When NiPd₅Ge₄ (#6) (+1.5% uniaxial strain along [100]) is calculated with HSE06, the calculated band gap is 0.00 eV.
We ran rMS-RPBEl on a two-dimensional (2D) nanosheet of ordered SnSe₀.₅Te₀.₅ and found that its calculated band gap is 0.57 eV.
We ran MS2 on ordered W₀.₅Mo₀.₅O₃ (#160) (-0.5% biaxial strain in the (0001) plane) and found that its calculated band gap is 2.23 eV.
We ran HSE06+D3 on fcc Rn and found that its calculated band gap is 6.07 eV.
When Al₃NiAg₂Mo₂ (#99) is calculated with HSE06, the calculated band gap is 0.00 eV.
We ran HSE06 on CdCl₂ (#166) and found that its calculated band gap is 4.82 eV. In experiments on it, the band gap is 6.4 eV (single crystal, near-normal-incidence reflectance).
We ran r2SCAN on 4H-Ag (P63/mmc) (-3% uniaxial strain along [0001]) and found that its calculated band gap is 0.00 eV. Measurements on unstrained Ag (phase not stated) find a band gap of 0 eV (a metal, no gap).
We ran HSE06 on Cu2NiSnO4 (P2/m) (spins up-down-up-down) (remark: doubtful: the k-points may have missed a band edge, or a crossing of bands) and found that its calculated band gap is 2.07 eV.
We ran HSE06+D3 on fcc Xe and found that its calculated band gap is 7.38 eV. Experiment gives it a band gap of 9.27 eV (solid).
We ran SCAN+rVV10 on PS2 (P-3m1) and found that its calculated band gap is 0.00 eV.
When YHCl₂ (#194) is calculated with HSE06+D3(BJ), the calculated band gap is 5.34 eV.
When monoclinic Cu₂SiS₃ is calculated with r2SCAN0, the calculated band gap is 3.60 eV. As measured, it has a band gap of 2.56 eV (powder).
We ran HSE06+D3(BJ) on matlockite-type BiOI and found that its calculated band gap is 2.43 eV. In the lab, it shows a band gap of 1.89 eV (matlockite (PbFCl type), single crystal, indirect).
When InCuAg₂ (#156) (at 16 GPa) is calculated with WC, the calculated band gap is 0.00 eV.
When AgFr₄Br₃ (#65) is calculated with HSE06, the calculated band gap is 2.30 eV.
When ordered ZrPbS₃.₅Se₀.₅ (#8) (at 4 GPa) is calculated with PBEsol, the calculated band gap is 0.00 eV.